- Sr2Ir2AlSi (space group P4mm), -4.5% biaxial strain in the (001) plane: vdW-DF-cx (remark: doubtful: it relaxed to a cell whose proportions differ from the given one's by over 8%) cell volume per atom 22.0 Å^3/atom
- orthorhombic AlNaH₄ (space group No. 63), using the NaGaH₄ cell parameters: r²SCAN+D3(BJ) lowest optical-branch frequency at the BZ center (negative for an imaginary mode) 44.50 cm⁻¹, mean electronic dielectric constant ε∞ 2.747, static refractive index n(0) averaged over directions 1.657
- rhombohedral Sc₂PN (space group No. 166): hybrid DFT (HSE06) average DOS within approximately ±0.2 eV of the Fermi level 0.103 states/eV per atom
- trigonal Sn₂AgCo (space group No. 164): PBEsol+DMFT largest long-lived d-shell local moment in the paramagnetic state 0.205 Bohr magnetons, max. d-shell μ_inst 1.378 Bohr magnetons, quasiparticle mass enhancement 1.279
- MnRuAs4 (space group P2/m): MACE-MPA-0 (machine-learned potential) cell volume per atom 16.9 Å^3/atom
- orthorhombic Tl₃FBr₂ (space group No. 71): DFT (r2SCAN) lowest optical-branch frequency at the BZ center (negative for an imaginary mode) -108.4 cm⁻¹, mean electronic dielectric constant ε∞ 4.670, static refractive index n(0) averaged over directions 2.161
- CdHgZn2Se3Te (space group P1): Stillinger-Weber (force field) polycrystalline shear modulus in the Voigt-Reuss-Hill approximation 26.93 GPa, modulus of elasticity (Hill average) 70.25 GPa, max. Γ phonon freq. (computed cell) 311.4 cm⁻¹, ΔE_mix vs. C2 Cd₂Zn₂Se₃Te and C2 Hg₂Zn₂Se₃Te -0.077 meV per atom, ν_VRH 0.304, isotropic aggregate VP 3.901 km/s
- Ge7Si3 (space group R3m): GFN1-xTB (tight binding) lowest optical-branch frequency at the BZ center (negative for an imaginary mode) 42.71 cm⁻¹
- 1T-HfSe₂, under +4.5% shear between [11̄00] and [0001]: r²SCAN+D3(BJ) elastic strain energy 1.505 meV per atom, shearing stress (τ) 0.395 GPa
- Cd5SSeTe3 (space group R3m): DFT (r2SCAN) lowest optical-branch frequency at the BZ center (negative for an imaginary mode) 21.21 cm⁻¹
- alpha-AlAgO₂: DFT (PBEsol) (remark: without LO-TO splitting) highest Γ-point phonon frequency 693 cm⁻¹; vs observed: highest zone-centre phonon 711 cm⁻¹ (3-layer polytype, powder, Raman)
- Na2ThPbSeS3 (space group Pm): DFT (PBEsol) K0 39 GPa